[hybrid DFT (HSE06)] BiTaO4 [C2] (remark: doubtful): calculated E_g = 3.34 eV [experimental value: BiTaO4 (phase not stated): band gap = 2.7 eV]
[hybrid DFT (HSE06)] orthorhombic ordered Cd0.5Zn0.5S0.75Se0.25 [No. 35]: calculated E_g = 2.23 eV
[AM05] WZ InP, sheared by +4.5% between the [11-20] and [0001] axes: calculated E_g = 0.61 eV [experimental value: InP (P63mc): band gap = 1.42 eV (nanostructure, 300 K, photoluminescence)]
[vdW-DF3-opt1] monoclinic ordered Cs0.5Rb0.5AlS2 [No. 5], -3% strain applied along the [010] axis: calculated E_g = 3.24 eV
[HISS+SOC] tetragonal ordered Hf0.5Zr0.5Mo [No. 123], at the lattice parameters of HfTaMo2: calculated E_g = 0.00 eV
[HISS] cubic AlCu2Mn [No. 225], at the lattice parameters of MnNi2Al: calculated E_g = 0.00 eV [experimental value: unstrained AlCu2Mn (Heusler, Fm-3m): band gap = 0 eV (metallic, no gap)]
[hybrid DFT (HSE06)] rhombohedral Ag3C6LiNa2 [No. 155]: calculated E_g = 3.20 eV
[DFT (r2SCAN)] orthorhombic HfNb2Rh6Zn3 [No. 71]: calculated E_g = 0.00 eV
[DFT (r2SCAN)] trigonal S4Te2Zr3 [No. 164], under biaxial strain of -1% in the (0001) plane: calculated E_g = 0.00 eV
[HSEsol] cubic GaLi3 [No. 225], under biaxial strain of -1.2% in the (110) plane: calculated E_g = 0.00 eV
[HSE12s] Zr2Ag3Ge [Pmm2], on the lattice of Zr2Zn3Ge: calculated E_g = 0.00 eV
[GW (G₀W₀@r²SCAN)] monoclinic ordered Hf1.5Zr0.5N2Se [No. 8]: calculated E_g = 1.25 eV
[DFT (PBEsol)] orthorhombic ordered GaP0.2As0.2Sb0.6 [No. 44] (remark: doubtful: the gap is so narrow that the bands may be crossed or inverted): calculated E_g = 0.09 eV
[hybrid DFT (HSE06)] orthorhombic Cu3S2Te2Ti [No. 35]: calculated E_g = 0.00 eV
[hybrid DFT (HSE06)] trigonal AlBP2 [No. 156], at p = 1.5 GPa: calculated E_g = 1.20 eV
[HSE12s] rhombohedral KSbSn [No. 160]: calculated E_g = 0.78 eV [experimental value: KSbSn (P63mc): band gap = 0.54 eV (powder, diffuse reflectance)]